vdW-DF2 gives Ti3Rh2Ag [P4/mmm] (remark: doubtful) a DOS within ~0.2 eV of EF of 1.217 states/eV per atom.

WC predicts that tetragonal NbVAl2 [I4/mmm] has a DOS within ~0.2 eV of EF of 0.648 states/eV per atom and an average Fermi velocity of 4.474 10⁵ m/s.

LAK gives CoPtSi4 [P4/mmm] (at 6 GPa) a DOS within ~0.2 eV of EF of 0.210 states/eV per atom.

DFT (LDA) predicts that La3MgN [P4/mmm] (on the lattice of La3ZnN) has a DOS within ~0.2 eV of EF of 0.710 states/eV per atom.

DFT-PBEsol predicts that tetragonal BaPdAlSi2 [I-4m2] has a DOS within ~0.2 eV of EF of 0.269 states/eV per atom, a modulus of rigidity (Hill average) of 50.82 GPa, a modulus of elasticity (Hill average) of 127.8 GPa, a C11 of 149.5 GPa, a C12 of 52.23 GPa and a C13 of 60.82 GPa.

r2SCAN+SOC gives tetragonal PtZn2Ga [P4/mmm] a DOS within ~0.2 eV of EF of 0.228 states/eV per atom.

DFT-PBEsol predicts that orthorhombic V5Pd [Cmmm] (constrained to the Nb5Pd lattice) has a DOS within ~0.2 eV of EF of 1.482 states/eV per atom, a DOS spin polarization near EF of 5.84 % and a largest atomic spin magnetic moment of 1.390 μB.

DFT (LDA) gives tetragonal Au2MgZn [P4/mmm] (constrained to the Au2AgZn lattice) (remark: doubtful: it relaxed to a cell whose proportions differ from the given one's by over 8%) a DOS within ~0.2 eV of EF of 0.250 states/eV per atom and an average Fermi velocity of 11.60 10⁵ m/s.

r2SCAN+D3(BJ) gives CrB-type TaB a DOS within ~0.2 eV of EF of 0.199 states/eV per atom, an average Fermi velocity of 6.829 10⁵ m/s, a directionally averaged bare plasma frequency of 5.170 eV and a direction-averaged resistivity scaling figure of merit (ρ0λ) of 14.45 10⁻¹⁶ Ω m².

DFT-HSE06 gives rhombohedral Mg2Co3Ga [R-3m] (biaxially strained by -1% in the (0001) plane) a DOS within ~0.2 eV of EF of 0.197 states/eV per atom, a DOS spin polarization near EF of 30.24 % and a largest atomic spin magnetic moment of 2.019 μB.

DFT-HSE06 gives marcasite-type NiAs2 a DOS within ~0.2 eV of EF of 0.278 states/eV per atom.

LAK gives L10 CoPt ([110] axis strained uniaxially by +1.2%) a DOS within ~0.2 eV of EF of 0.761 states/eV per atom, an average Fermi velocity of 4.596 10⁵ m/s, a DOS spin polarization near EF of -64.02 %, a largest atomic spin magnetic moment of 2.290 μB, a strain-induced change in total energy of -0.958 meV/atom and a uniaxial stress (+ tensile, − compressive) of -0.663 GPa. When CoPt (P4/mmm) is measured, the ordered moment is 1.7 μB (for Co, on a powder).

v2-sregTM gives RuCoPbO6 [P312] a DOS within ~0.2 eV of EF of 0.270 states/eV per atom, a DOS spin polarization near EF of 64.05 % and a largest atomic spin magnetic moment of 0.883 μB.

DFT-r2SCAN gives trigonal In2Te [P-3m1] a DOS within ~0.2 eV of EF of 0.285 states/eV per atom.

DFT-PBEsol gives marcasite-type RuN2 ([001] axis strained uniaxially by +4.5%) (remark: doubtful: the average over energy may be far from the value at the Fermi level itself, and can even change the other way) a DOS within ~0.2 eV of EF of 0.465 states/eV per atom.

DFT (LDA) gives trigonal Ti4CAs2N [P-3m1] a DOS within ~0.2 eV of EF of 0.539 states/eV per atom.